{"compound": "tetragonal Pd2LaP2", "space_group": "I4/mmm", "system": "biaxial ε∥ = +3.6%, (001) plane", "method": "rev-vdW-DF2", "average DOS within approximately ±0.2 eV of the Fermi level [states/eV per atom]": 0.308}
{"compound": "TiN", "system": "at the lattice parameters of ZrN", "method": "RPBE", "average DOS within approximately ±0.2 eV of the Fermi level [states/eV per atom]": 0.628, "⟨vF⟩ [10⁵ m/s]": 5.155}
{"compound": "tetragonal Al3Zn2Ni5", "space_group": "P4/mmm", "system": "biaxial ε∥ = -1%, (100) plane", "method": "DFT-LDA", "average DOS within approximately ±0.2 eV of the Fermi level [states/eV per atom]": 0.483}
{"compound": "hexagonal GaTi2", "space_group": "P6_3/mmc", "system": "uniaxial [11-20] strain of +1%", "method": "GGA-PBE", "average DOS within approximately ±0.2 eV of the Fermi level [states/eV per atom]": 1.213, "energy difference ΔE with respect to the unstrained lattice [meV/atom]": 0.787, "axial stress under uniaxial loading (tensile positive) [GPa]": 1.597}
{"compound": "Nd2NiO4", "space_group": "I4/mmm", "system": "+2% biaxial strain in the (110) plane, other dimensions held", "method": "GGA-PBEsol", "average DOS within approximately ±0.2 eV of the Fermi level [states/eV per atom]": 1.897, "spin polarization around the Fermi energy [%]": 89.17, "highest spin magnetic moment among all atomic sites [μB]": 2.692, "energy difference ΔE with respect to the unstrained lattice [meV/atom]": 11.25, "mean in-plane stress σ∥ (positive = tensile) [GPa]": 6.845, "expt.": "Nd2NiO4 (P42/ncm): ordered moment 3.2 μB (for Nd, at 1.5 K, by neutron diffraction, on a polycrystal)"}
{"compound": "monoclinic MoTi3Si3Ge", "space_group": "Pm", "system": "-3% strain along the [100] axis, no transverse cell relaxation", "method": "DFT-LDA", "average DOS within approximately ±0.2 eV of the Fermi level [states/eV per atom]": 0.577}
{"compound": "B2 AlRu", "space_group": "Pm-3m", "method": "r²SCAN", "average DOS within approximately ±0.2 eV of the Fermi level [states/eV per atom]": 0.760, "⟨vF⟩ [10⁵ m/s]": 5.822}
{"compound": "NiCdO4", "space_group": "Amm2", "system": "at 10 GPa", "method": "PBE+D3(BJ)", "average DOS within approximately ±0.2 eV of the Fermi level [states/eV per atom]": 0.471, "spin polarization around the Fermi energy [%]": -16.14, "highest spin magnetic moment among all atomic sites [μB]": 0.149}